Compound & Symmetry & System & Method & Remark & Result & expt. \\
\hline
Al6P2SbAs3 & Cm & - & r2SCAN & - & crystal density 3.427 g/cm^3; average nearest-neighbour interatomic distance 2.428 Å; cell parameter a 17.51 Å; b lattice parameter 4.025 Å; length of lattice vector c 8.059 Å; conventional unit cell angle β 103.3 degrees & - \\
MgSn3O4 & Amm2 & - & LDA & - & mh* (harmonic average over directions) 0.769 m₀ & - \\
Ge2Bi2InGaSe8 & - & sheet & PBE & doubtful: the cell and its end members may not have kept one structure & enthalpy of mixing from the two-dimensional end members GeBiInSe4 and GeBiGaSe4 of the same structure type 3.830 meV atom⁻¹ & - \\
Sn3SiGe3C & P3m1 & - & LDA & doubtful: it includes the strain energy of another functional's geometry & E_form 0.54 eV/atom & - \\
GaTeCl & Pnnm & free-standing 2D crystal, 1 layer & PBE0@PBE & - & ionisation energy 7.36 eV & - \\
RbYS2 & R-3m & - & r2SCAN & - & cell parameter a 4.066 Å; length of lattice vector c 22.96 Å; crystal density 3.614 g/cm^3; average nearest-neighbour interatomic distance 2.910 Å; smallest interatomic separation 2.772 Å & a = 4.044 Å (X-ray diffraction) \\
Mg3CdO4 (010) surface & C2/m & 4.6 Å film & PBE & - & electron affinity (EA) 4.10 eV & - \\
Si8Ge7C & F-43m & - & MACE-MPA-0 (machine-learned potential) & - & polycrystalline shear modulus in the Voigt-Reuss-Hill approximation 36.48 GPa; Young's modulus (Voigt–Reuss–Hill average) 92.78 GPa; elastic stiffness coefficient c11 100.7 GPa; elastic stiffness coefficient c12 51.28 GPa; elastic stiffness coefficient c44 47.36 GPa; maximum phonon frequency at Γ (simulation cell) 396.6 cm⁻¹ & - \\
fcc iridium (001) surface & - & 3.8 Å film & vdW-DF-C09 & - & work function 5.32 eV & work function 5.67 eV (fcc, single crystal, (001) face) \\
In2AlP2Sb & P-3m1 & neutral In vacancy, 24-atom cell & PBEsol & - & electronic DOS in a window of about ±0.4 eV centered on the Fermi energy 0.384 states/eV per atom & - \\
In6P5Sb & Pm & Pb replacing In (site 6 of 6), 1 in 12 & PBE & - & energy of substitution 1.21 eV & - \\
MgSi (010) surface & P-1 & 17.3 Å film & PBEsol & - & electronic DOS in a window of about ±0.2 eV centered on the Fermi energy 0.310 states/eV per atom & - \\
Mg2Zn4Se3Te3 & P3m1 & - & PBEsol & - & cell parameter a 4.201 Å; length of lattice vector c 20.86 Å & - \\
TiNbC2 (11-20) surface & R-3m & 9.3 Å film & r2SCAN & - & electronic DOS in a window of about ±0.2 eV centered on the Fermi energy 0.338 states/eV per atom & - \\
SnGeO4 & P21/c & - & PBEsol & - & smallest interatomic separation 1.871 Å & - \\
WMoSe4 & P-6m2 & Sb replacing Se (next to 3 W), 1 in 16 & LDA & - & computed max. energy gap near EF 0.625 eV; computed electronic gap between occupied and empty levels 0.000 eV & Mo0.5W0.5Se2 (monolayer, P63/mmc): optical gap 1.65 eV (monolayer, 12 K, photoluminescence) \\